First-principles data

Formula  Symmetry  Case  Theory  Remark  Result  observed
monoclinic Cd3ZnO4  C2/m, No. 12  (010)-oriented surface, 4.9 Å film  r2SCAN0+D4  doubtful: the step to a band edge, which was taken from another method's bands, may not hold here  theoretical minimum direct band gap 1.186 eV  bulk Cd3ZnO4 (alloy, Fm-3m): optical gap 2.8 eV
Ta2NbSi6  C222  (001) surface, 19.8 Å film  r2SCAN  -  work function φ 4.19 eV  -
trirutile-type magnesium tantalate  -  -  PET-MAD-S 1.6 (machine-learned potential)  -  atomic volume 11.4 Å³ per atom  volume 11.38 Å³/atom (diffraction)
triclinic Hf4TiSnS12  P-1, No. 2  2D sheet, 1 layer  HSE06  -  IP 6.97 eV  -
monoclinic WMoSeTe3  Pm, No. 6  -  rev-vdW-DF2  -  lattice constant a 6.016 angstrom; b-axis lattice constant 3.477 angstrom; c lattice constant 13.94 angstrom; volumetric mass density 8.443 g cm⁻³; mean nearest-neighbour distance 2.640 angstrom; angle β between the conventional lattice vectors a and c 90.00 deg  -
Cd2SSe  P4/mmm  neutral Se vacancy, 32-atom cell  PBEsol  -  average outward breathing displacement of the defect's nearest neighbours 0.032 angstrom; maximum displacement of a host atom from its unrelaxed position 0.083 angstrom  -
elpasolite Rb2NaScF6  -  -  SevenNet-l3i5+D3(BJ) (machine-learned potential)  -  atomic volume 16.2 Å³ per atom  -
rhombohedral Cs2Rb2Au7Sn2  R3m, No. 160  -  LAK  -  density of electronic states g(E) within roughly 0.4 eV on either side of the Fermi level 0.250 states/eV per atom  -
bismuth chloride  -  2D sheet  LAK  -  electron affinity χ 4.30 eV  -
half-Heusler titanium cobalt antimonide  F-43m, No. 216  (110)-oriented surface, 12.5 Å film  WC  -  electron affinity χ 4.13 eV  -
Li7Sn2  Cmmm  neutral Li vacancy (site 1 of 6), 36-atom cell, Sn-rich  PET-OMat-S (machine-learned potential)  -  defect formation enthalpy ΔH_f 0.28 eV  -
orthorhombic MgZnSn4O10  Amm2, No. 38  In_Sn center (site 1 of 2), 1 in 12  HSE06  -  theoretical width of the largest electronic gap close to E_F 2.111 eV; theoretical occupied-unoccupied gap 0.134 eV; largest atomic spin magnetic moment 0.305 Bohr magnetons  -